Benchmark for Sr-hardystonite (Sr2ZnSi2O7)

Lattice constant c
- calculated, HSE06: 5.181 Å
- experiment: 5.136 Å (single crystal, single-crystal X-ray diffraction)

Highest zone-center phonon (calculated without LO-TO splitting)
- calculated, r²SCAN0: 1041 cm⁻¹
- calculated, r2SCAN: 1008 cm⁻¹
- experiment: 1007 cm⁻¹ (powder, FT-IR absorption in KBr discs)

Static dielectric constant
- calculated, r2SCAN: 8.17
- calculated, r²SCAN0: 7.8
- experiment: 8.5 (by microwave measurement, on a polycrystal)